First-principles data

Compound; Symmetry; Functional; Result; experiment
Ba₄PI₂Br; P2/m, no. 10; r2SCAN+rVV10; "CIE 1976 lightness 37; CIELAB red-green coordinate a* -16; CIELAB b* -11; metric chroma C*_ab 19"; -
BaBi₂SnS₆; R3, no. 146; r2SCAN+rVV10; "electron density-of-states effective mass 3.6 mₑ; effective density of states in the conduction band at 300 K 1.7e+20 cm^-3; E_CB2 − E_CB1 0.92 eV; effective mass (holes) 0.53 mₑ; valence-band density-of-states effective mass 0.51 mₑ; N_v at 300 K 9.1e+18 cm^-3"; -
La₄Pb₃; I4̄3d, no. 220; r2SCAN; average volume per atom 35.0 A^3/atom; volume = 33.81 Å³/atom (diffraction)
Zr₂PtAl; Amm2, no. 38; r2SCAN; "principal EFG component V_zz at the Al site 2.37 ×10²¹ V/m²; aluminum electric field gradient (EFG) asymmetry parameter 0.24; absolute value of the nuclear quadrupole coupling constant of aluminum 8.40 MHz; highest NQR transition frequency for Al 2.49 MHz"; -
CH₄N₅Cl; Cc, no. 9; r2SCAN+SOC; "spin-orbit-induced spin splitting in the valence band 0.00 meV; SOC-induced conduction-band spin splitting 1 meV"; -
KLaPaS₄; Imma, no. 74; r2SCAN+rVV10 shifted to the HSE06 gap; "refractive index in the long-wavelength limit 2.10; high-frequency dielectric constant 4.40; real part of the complex refractive index at 589 nm 2.20; long-wavelength birefringence 0.043; 589 nm birefringence 0.160; E_onset (direct absorption, α = 1/μm) 1.88 eV"; -
Sr₃WN₄; Pmn2₁, no. 31; r2SCAN; "C44 38.7 GPa; C55 41.5 GPa; C66 3.9 GPa"; -
Y₂CuGe₂O₈; Cm, no. 8; r2SCAN; "shear modulus of elasticity 36.1 GPa; modulus of elasticity in tension 97.3 GPa; Poisson's coefficient ν 0.35; ρ 5.52 g/cm³; incompressibility K 92.5 GPa; A_U 10"; -
MgH₂P₂O₇; C2/c, no. 15; r2SCAN; CBM effective mass 0.50 mₑ; -
BaIr₄Ga₆; P6̄m2, no. 187; r2SCAN; density of states at the Fermi energy 0.41 per eV per atom; -
NaLi₂TlCl₆; R3, no. 146; r2SCAN; "electron density-of-states effective mass 1.2 mₑ; effective density of states in the conduction band at 300 K 3.2e+19 cm^-3; E_CB2 − E_CB1 4.49 eV; effective mass (holes) 5.1 mₑ; valence-band density-of-states effective mass 13 mₑ; N_v at 300 K 1.1e+21 cm^-3"; -
AgCu₃Mn₄O₁₂; Im3̄, no. 204; r2SCAN+U; "Ag local moment -0.22 μ_B; Cu local moment -0.67 μ_B; Mn local moment 2.60 μ_B; O local moment -0.13 μ_B"; -
V₄Mn₃Ru; Pmmm, no. 47; r2SCAN; magnetic moment 0.05 μB/atom; -
K2Pd2NpS4; C2/m; HSE06; calculated E_gap 0.00 eV; -
Ra₄NpN₅; I4, no. 79; r2SCAN; "ab-plane effective electron mass 4.1 mₑ; c-axis electron effective mass 8.1 mₑ"; -
Ba₂BeP₂; Ibam, no. 72; r2SCAN+rVV10 shifted to the HSE06 gap; "calculated E_onset − E_g 0.11 eV; E_onset (direct absorption, α = 10/μm) 2.25 eV; direct absorption coefficient at 589 nm 6.4 per μm; ideal solar cell efficiency for a 0.5 μm thick absorber with direct absorption only 28.0 %"; -
K₂U₂SnTe₆; C2/m, no. 12; r2SCAN+rVV10; U spin moment magnitude (with SOC) 2.10 μ_B; -
RbLaSiSe₄; P2₁, no. 4; r2SCAN+rVV10; "average QTAIM charge of Rb 0.83 e; average QTAIM charge of La 1.87 e; average QTAIM charge of Si 2.25 e; average QTAIM charge of Se -1.24 e"; -
PbTe; P6₃/mmc, no. 194; r2SCAN+rVV10; "average QTAIM charge of Pb 0.75 e; average QTAIM charge of Te -0.75 e"; -
ScAlSi₂; I4̄m2, no. 119; r2SCAN; "principal EFG component V_zz at the Sc site 0.05 ×10²¹ V/m²; scandium electric field gradient (EFG) asymmetry parameter 0.00; absolute value of the nuclear quadrupole coupling constant of scandium 0.252 MHz; highest NQR transition frequency for Sc 0.054 MHz; principal EFG component V_zz at the Al site -0.65 ×10²¹ V/m²; aluminum electric field gradient (EFG) asymmetry parameter 0.00"; -
Cu5As; P-62m; r2SCAN; "CIE 1976 lightness 83; CIELAB red-green coordinate a* 3; CIELAB b* 0.00; metric chroma C*_ab 3"; -
Na2PbHgCl6; R3; r2SCAN+rVV10; "6s orbital population per Pb atom (occupied states) 2.0; occupied Pb 6s band center relative to the valence band maximum -5.93 eV; 6p orbital population per Pb atom (occupied states) 1.2; 5d orbital population per Hg atom (occupied states) 10; occupied Hg 5d band center relative to the valence band maximum -5.41 eV; 3p orbital population per Cl atom (occupied states) 5.6"; -
Sm₂Cu(SO₄)₂(TeO₃)₂; P1̄, no. 2; r2SCAN+U; "5d orbital population per Sm atom (occupied states) 1.1; occupied Sm 5d band center relative to the valence band maximum -3.51 eV; 3d orbital population per Cu atom (occupied states) 9.2; occupied Cu 3d band center relative to the valence band maximum -2.89 eV; 5s orbital population per Te atom (occupied states) 1.4; occupied Te 5s band center relative to the valence band maximum -7.81 eV"; -
Ta₂IrS₆; C2/m, no. 12; r2SCAN+rVV10; "real dielectric function ε_1(633 nm) 10; imaginary part of the relative permittivity at 633 nm 4.3"; -
Tl₃Rh₂NpSe₆; C2/m, no. 12; r2SCAN; formation energy per atom -0.75 eV atom⁻¹; -
TmZn₃; Pnma, no. 62; r2SCAN; "average Bader volume per Tm atom 16.2 Å3; average Bader volume per Zn atom 17.8 Å3"; -
Sc₂Pt₂GaGe₃; Cm, no. 8; r2SCAN; formation energy per atom -0.80 eV atom⁻¹; -
VWIr₆; P4/mmm, no. 123; r2SCAN; density of states at the Fermi energy 0.50 per eV per atom; -
La₃AlO₆; Cmc2₁, no. 36; r2SCAN shifted to the HSE06 gap; "refractive index in the long-wavelength limit 1.91; high-frequency dielectric constant 3.65; real part of the complex refractive index at 589 nm 1.94; long-wavelength birefringence 0.014; 589 nm birefringence 0.015; reciprocal dispersive power 44"; -
La2MgCoTe; P4/mmm; r2SCAN+rVV10; "spectral reflectance R(λ) at 450 nm 43 %; spectral reflectance R(λ) at 550 nm 35 %; spectral reflectance R(λ) at 633 nm 37 %; spectral reflectance R(λ) at 650 nm 38 %"; -
Mo₂FeNi; P4/mmm, no. 123; r2SCAN; "Im ε_inter at ħω = 0.5 eV 90; Im ε_inter at ħω = 0.75 eV 60; Im ε_inter at ħω = 1 eV 50; Im ε_inter at ħω = 1.25 eV 45; Im ε_inter at ħω = 1.5 eV 37; Im ε_inter at ħω = 2 eV 30"; -
SrV₃O₈; C2/m, no. 12; r2SCAN+U; saturation magnetization 0.069 T; -